First-principles data

[mBJ] C10H14O4Pt [P-1], at 1.5 GPa: calculated band gap Eg = 2.79 eV
[HISS] WMo8 [I4/mmm]: calculated band gap Eg = 0.00 eV
[r2SCAN+SOC] half-Heusler ThRhSb: calculated band gap Eg = 0.89 eV
[HSE06] PbHfS3 [R-3], on the lattice of BaHfS3: calculated band gap Eg = 2.01 eV
[HSE06+D3(BJ)] CH3F2NOS [P-1], at 1 GPa: calculated band gap Eg = 6.78 eV
[HSE06] BaSc2Te4O12 [P-1], -3.6% uniaxial strain along [100], other dimensions held: calculated band gap Eg = 4.66 eV
[HSE06] MoPt2Cd [P4/mmm]: calculated band gap Eg = 0.00 eV
[WC] Cu2GeS3 (copper germanium sulfide) [Imm2], +4.5% biaxial strain in the (100) plane, other dimensions held: calculated band gap Eg = 0.00 eV; vs experiment: unstrained Cu2GeS3 (Cc): band gap = 1.59 eV (exciton photoluminescence)
[r2SCANh] SrIn2SnO6 [R-3], +1% biaxial strain in the (0001) plane: calculated band gap Eg = 3.66 eV
[B3LYP] CaOF [C2/m], +1.2% biaxial strain in the (001) plane: calculated band gap Eg = 6.07 eV
[rev-vdW-DF2] HfMnTe4 [P-3m1]: calculated band gap Eg = 0.00 eV
[r2SCAN] Ag2Sb2MnSe6 [C2/m], on the lattice of Ag2Sb2MnS6: calculated band gap Eg = 0.00 eV
[HSE06] PtPd3P [C2/m], -1% biaxial strain in the (001) plane: calculated band gap Eg = 0.00 eV
[MS0] Fe2Sn [P-3m1], no spin: calculated band gap Eg = 0.54 eV
[HSE06+D3(BJ)] CuCoCl3 [Cmc21]: calculated band gap Eg = 2.27 eV
[PBEsol] SrCuInS3 [Cmcm], -1% uniaxial strain along [001]: calculated band gap Eg = 0.57 eV
[HSE06] Ba2WAgO6 [C2/m]: calculated band gap Eg = 0.00 eV
[HSE06] antiperovskite Sc3InN [Pm-3m]: calculated band gap Eg = 0.00 eV
[r2SCAN] Zn4TeSSe2 [Pm], Pm order with 62% unlike pairs: calculated band gap Eg = 1.24 eV
[optB88-vdW] Ti2MoPd [P4/mmm]: calculated band gap Eg = 0.00 eV
[rSCAN] TaSi5CGe5 [P3m1]: calculated band gap Eg = 0.00 eV
[PBEsol+D3(BJ)] BiAs2Te3 [P-3m1]: calculated band gap Eg = 0.00 eV
[HSE06+D3(BJ)] SnTeS4 [P-1], -1% biaxial strain in the (100) plane: calculated band gap Eg = 1.43 eV
[r2SCAN] CdHfF6 [R-3]: calculated band gap Eg = 6.63 eV
[PBEsol] NbVF6 [I4/mmm], +2% biaxial strain in the (110) plane: calculated band gap Eg = 0.00 eV
[rev-vdW-DF2] Ga2TeSe [P-3m1], at 8 GPa: calculated band gap Eg = 0.00 eV; vs experiment: GaTe0.5Se0.5 (alloy, monoclinic, C2/m): band gap = 1.8 eV (nanostructure, photoluminescence)
[PBEsol+DMFT] AuCoS2 [P63/mmc]: calculated band gap Eg = 0.28 eV
[MS-PBEl] Kr [Fm-3m]: calculated band gap Eg = 8.27 eV; vs experiment: Kr (solid, Fm-3m): band gap = 11.7 eV (20 K, optical absorption)
[PBEsol] SrCuCrS3 [Cmcm], spins parallel: calculated band gap Eg = 0.39 eV
[rVV10] Sn3Br8 [P21/c]: calculated band gap Eg = 0.88 eV
[PBEsol] TiMnV4Mo2 [Pmmn], -1.6% biaxial strain in the (001) plane: calculated band gap Eg = 0.00 eV
[r2SCAN+rVV10] SeOCl2 [P21/m]: calculated band gap Eg = 3.18 eV